Within DFT (r2SCAN), Mg2Ni3Si Laves phase is found to have a unit-cell parameter a of 4.947 Å and a c of 10.98 Å. Experimentally, Mg2Ni3Si (R-3m) has a = 5.004, c = 11.089 Å.
Within DFT (r2SCAN), a Mn atom occupying a Ti lattice site (11-fold site) in Ti6GeSi2 (#157) (site fraction 1/18) is found to have a unit-cell parameter a of 6.884 Å, a c of 3.468 Å, a mean distance between the dopant and its 11 nearest neighbours of 2.859 Å and a lattice volume change on a per-atom basis of -0.214 %.
Within hybrid DFT (HSE06), a Cr atom occupying a Ge lattice site (6-fold site) in CaGe2O5 (#55) (site fraction 1/8) is found to have a unit-cell parameter a of 7.358 Å, a b-axis lattice constant of 8.266 Å, a c of 5.728 Å, a mean distance between the dopant and its 6 nearest neighbours of 1.910 Å and a lattice volume change on a per-atom basis of 0.285 %.
Within DFT (r2SCAN), Zr6NiCl15 (#229) is found to have a unit-cell parameter a of 10.25 Å.